First-principles data

A (0001)-oriented surface of beta-Si3N4 (4.4 Å film) was studied in hybrid DFT (HSE06), where its ionization potential (IP) equals 6.63 eV.
Experimentally, SnS2 (P-3m1) has an ionisation energy of 6.44 eV (single crystal, 300 K, slight surface contamination, possible band bending, XPS). Within DFT (LDA), a two-dimensional structure of 4H-SnS2 (3 layers) is found to have an ionization potential (IP) of 6.81 eV.
When CdS (P63mc) is measured, the ionisation energy is 7.26 eV (photoemission). A (11-20)-oriented surface of wurtzite CdS (10.3 Å film) was studied in DFT-PBEsol, where its ionization potential (IP) equals 6.06 eV.
Within optB88-vdW, a (110)-oriented surface of Ca2Ti2MnO8 in C2/m (10.4 Å film) is found to have an ionization potential (IP) of 5.45 eV.